Crystal & Symmetry & Case & expt. & Theory & Remark & Result \\
\hline
1T-PtSe2 & P-3m1 & +1% biaxial strain in the (0001) plane & - & PBE+D3(BJ) & - & lowest zone-center optical phonon frequency (negative if imaginary) 157.1 1/cm \\
zinc-blende cadmium(II) sulfide & - & +0.75% biaxial strain in the (110) plane & unstrained CdS (P63mc): static permittivity = 8.7 (300 K) & DFT-PBEsol & doubtful & low-frequency dielectric constant 10 \\
MgB2ZrO6 & R-3 & - & - & HSE06@PBE & - & theoretical Eg (direct) 6.609 eV \\
Mn2InB2 & Cmmm & - & - & DFT-PBEsol & - & cell volume per atom 10 Å³ per atom \\
rhombohedral potassium niobium oxide & #160 & at 2 GPa & - & PW91 & - & theoretical Eg (direct) 2.915 eV \\
Co4Pd3Ni & #38 & - & - & WC & doubtful: it includes the strain energy of another functional's geometry & formation energy from the elements 0.1 eV atom⁻¹ \\
MgZn2O3 & #164 & - & MgZn2O3 (alloy, P63mc): band gap = 3.99 eV (film, optical transmission) & GW (G0W0 from PBE) & - & theoretical Eg (direct) 3.406 eV \\
NaCsGeCl6 & #216 & - & - & DFT-PBEsol & without LO-TO splitting & highest optical phonon frequency at Γ 313 1/cm \\